First-principles data

crystal & symmetry & system & method & remark & result & measured \\
\hline
lithium nitridoferrate(II) & Immm & - & PBEsol+SOC & - & density of states within about 0.2 eV of the Fermi level 0.557 states/eV per atom; largest spin moment on one atom 2.246 μB; largest orbital moment on one atom, in size 0.263 μB & - \\
FeCoPtNi & Pmmm & +1% uniaxial strain along [010] & PBEsol & - & density of states within about 0.2 eV of the Fermi level 0.754 states/eV per atom; mean Fermi velocity 3.620 10⁵ m/s; spin polarisation near the Fermi level -39.65 %; largest spin moment on one atom 2.852 μB; energy relative to the unstrained cell 0.634 meV/atom; uniaxial stress, positive in tension 1.798 GPa & - \\
MnFe2Pt2Ni5 intermetallic & P4mm & uniaxial strain ε = -3.6% along [001] & revTPSS & - & density of states within about 0.2 eV of the Fermi level 1.164 states/eV per atom; spin polarisation near the Fermi level -52.52 %; largest spin moment on one atom 3.384 μB & - \\
ZrIrCo4 intermetallic & F-43m & uniaxial strain ε = +1% along [001] & r2SCAN & - & density of states within about 0.2 eV of the Fermi level 0.831 states/eV per atom; spin polarisation near the Fermi level -44.46 %; largest spin moment on one atom 1.871 μB; orbital moment of the most magnetic element 0.068 μB; energy relative to the unstrained cell 0.902 meV/atom; uniaxial stress, positive in tension 2.055 GPa & - \\
hafnium zirconium nitride (Hf2ZrN2) & R3m & at 2.5 GPa & LDA & - & density of states within about 0.2 eV of the Fermi level 0.454 states/eV per atom & - \\
niobium tungsten molybdenum telluride (NbWMoTe6) & P3m1 & - & r²SCAN+SOC & - & density of states within about 0.2 eV of the Fermi level 0.365 states/eV per atom & - \\
tantalum tungsten boride (Ta2WB6) & R-3m & uniaxial strain ε = -2% along [11-20] & r2SCAN & - & density of states within about 0.2 eV of the Fermi level 0.329 states/eV per atom; energy relative to the unstrained cell 6.121 meV/atom; uniaxial stress, positive in tension -10.84 GPa & - \\
strontium iron iridium germanide (Sr2FeIr4Ge3) & P-4m2 & uniaxial strain ε = +1.5% along [110] & PBEsol & - & density of states within about 0.2 eV of the Fermi level 0.572 states/eV per atom; spin polarisation near the Fermi level -33.32 %; largest spin moment on one atom 2.725 μB; energy relative to the unstrained cell 1.805 meV/atom; uniaxial stress, positive in tension 2.184 GPa & - \\
SbTe2 & C2/m & using the AsTe2 cell parameters & r2SCAN & - & density of states within about 0.2 eV of the Fermi level 0.429 states/eV per atom & - \\
layered perovskite distrontium ruthenate & - & - & SCAN & - & density of states within about 0.2 eV of the Fermi level 0.490 states/eV per atom & - \\
Ta2W4Mo intermetallic & R-3m & +2.4% uniaxial deformation along [0001], cell otherwise fixed & SCAN+rVV10 & - & density of states within about 0.2 eV of the Fermi level 0.366 states/eV per atom & - \\
TiIr2Ge & Fm-3m & - & PBEsol & - & density of states within about 0.2 eV of the Fermi level 1.657 states/eV per atom; mean Fermi velocity 2.032 10⁵ m/s & - \\
Zr4FeCo intermetallic & I422 & - & PBEsol & - & density of states within about 0.2 eV of the Fermi level 0.991 states/eV per atom & - \\
V4Pd intermetallic & Fmmm & - & mBEEF & - & density of states within about 0.2 eV of the Fermi level 1.226 states/eV per atom & - \\
vanadium manganese silicide (VMn2Si) & P4/mmm & (001)-plane biaxial strain: +3%, cell clamped out of plane & PBEsol & - & density of states within about 0.2 eV of the Fermi level 0.771 states/eV per atom; mean Fermi velocity 2.340 10⁵ m/s; spin polarisation near the Fermi level -69.16 %; largest spin moment on one atom 0.640 μB; magnetocrystalline anisotropy (positive for an easy axis) -0.007 meV/atom; magnetocrystalline anisotropy per volume (positive for an easy axis) -0.096 MJ/m³ & - \\
C2GaSiZr4 & P-6m2 & - & PBEsol & - & density of states within about 0.2 eV of the Fermi level 0.344 states/eV per atom & - \\
NpPSe & P4/nmm & - & PBEsol & - & density of states within about 0.2 eV of the Fermi level 2.062 states/eV per atom; spin polarisation near the Fermi level 89.81 %; largest spin moment on one atom 3.410 μB & - \\
Sc2ZrPd & P4/mmm & -1% biaxial strain in the (001) plane & LDA & doubtful: the average over energy may be far from the value at the Fermi level itself, and can even change the other way & density of states within about 0.2 eV of the Fermi level 1.177 states/eV per atom & - \\
molybdenum chromium ruthenium nitride (Mo2CrRuN4) & P3m1 & - & r2SCAN & - & density of states within about 0.2 eV of the Fermi level 0.622 states/eV per atom & - \\
manganese aluminum germanide (Mn3Al2Ge) & Cmmm & - & PBEsol & - & density of states within about 0.2 eV of the Fermi level 0.564 states/eV per atom; spin polarisation near the Fermi level -43.46 %; largest spin moment on one atom 2.214 μB; magnetocrystalline anisotropy (positive for an easy axis) -0.094 meV/atom; magnetocrystalline anisotropy per volume (positive for an easy axis) -1.187 MJ/m³; orbital moment of the most magnetic element 0.026 μB & - \\
niobium disulfide & R-3m & biaxially strained by -1.2% in the (0001) plane & rVV10 & - & density of states within about 0.2 eV of the Fermi level 0.616 states/eV per atom; mean Fermi velocity 4.211 10⁵ m/s; energy relative to the unstrained cell 3.022 meV/atom; mean in-plane stress, positive in tension -2.060 GPa & - \\
L10 manganese aluminum & - & - & r²SCAN+SOC & - & density of states within about 0.2 eV of the Fermi level 0.516 states/eV per atom; largest spin moment on one atom 2.829 μB; largest orbital moment on one atom, in size 0.013 μB & MnAl (τ, P4/mmm): ordered moment 1.94 μB (for Mn) \\
CoPd intermetallic & R-3m & at 10 GPa & r²SCAN-L & - & density of states within about 0.2 eV of the Fermi level 1.027 states/eV per atom; mean Fermi velocity 3.668 10⁵ m/s; spin polarisation near the Fermi level -75.24 %; largest spin moment on one atom 1.915 μB & Co0.5Pd0.5 (alloy, Fm-3m) at ambient pressure: ordered moment 1.97 μB (for Co, magnetic diffuse neutron scattering) \\
lead diselenide & Fm-3m & - & WC & - & density of states within about 0.2 eV of the Fermi level 1.360 states/eV per atom; mean Fermi velocity 3.765 10⁵ m/s & - \\